alpha-Cu₄BaS₃ by HSE06 hybrid DFT → calculated band gap 1.68 eV
orthorhombic Mg₃V₂O₈ (magnesium orthovanadate) [Cmce] by HSE06 hybrid DFT → calculated band gap 4.98 eV; vs expt.: optical gap = 3.85 eV (fundamental absorption boundary, optical absorption)
monoclinic Ru₄Mn₂BaO₁₁ [C2/c] by HSE06 hybrid DFT → calculated band gap 0.09 eV
S4N2 [P42nm] by HSE06 hybrid DFT → calculated band gap 2.30 eV
cubic Nb₃Hf [Fm3̄m] by r2SCAN meta-GGA → calculated band gap 0.00 eV
orthorhombic AlMgLa₃BaO₈ [Amm2] by HSE06 hybrid DFT → calculated band gap 4.02 eV
tetragonal potassium azide [I4/mcm] by DD-RSH-CAM → calculated band gap 7.88 eV
tetragonal SiS2 [I-42d] by HSE06 hybrid DFT → calculated band gap 4.03 eV
In2MoO4(TeO3)2 [P21/c] by r2SCAN meta-GGA → calculated band gap 3.14 eV
trigonal Cd₃Se₂S [P3m1] by QSGW → calculated band gap 2.30 eV
monoclinic PmTl₃Se₃ [P2₁/m] by r²SCAN+rVV10 (remark: 4f levels left out) → calculated band gap 1.17 eV
full-Heusler BiAuSr₂ by QSGW → calculated band gap 0.93 eV
tetragonal Th₂N₂Te [I4/mmm] by HSE06 hybrid DFT → calculated band gap 2.35 eV
K2PtTe2 [Immm] by HSE06 hybrid DFT → calculated band gap 1.53 eV
rhombohedral TaCaN₂ [R3̄m] by DFT (PBEsol) → calculated band gap 0.00 eV
K2SnAs2S6 [P-3] by HSE06 hybrid DFT → calculated band gap 1.94 eV; vs expt.: optical gap = 1.89 eV (at an unstated temperature, by diffuse reflectance, on a powder)
Sm2Co2Ga [Immm] by DFT (PBEsol) (remark: 4f levels left out) → calculated band gap 0.00 eV
triclinic Ni₆O₇ [P1̄] by r²SCAN+U → calculated band gap 0.38 eV
CaP [P-62m] by HSE06 hybrid DFT → calculated band gap 0.99 eV
orthorhombic SnGa₄S₇ [Pmn2₁] by DD-r²SCANH with spin-orbit coupling → calculated band gap 3.77 eV; vs expt.: SnGa4S7 (Pc): band gap = 3.1 eV
orthorhombic Ga₂Os [Fddd] by HSE06 hybrid DFT → calculated band gap 1.29 eV
Nb2MnCo3 [P63/mmc] by r2SCAN meta-GGA → calculated band gap 0.00 eV
orthorhombic SnZrTe₄ [Cmc2₁] by r²SCAN+rVV10 → calculated band gap 0.35 eV
Ba2NdRuO6 [C2/m] by HSE06 hybrid DFT (remark: 4f levels left out) → calculated band gap 2.32 eV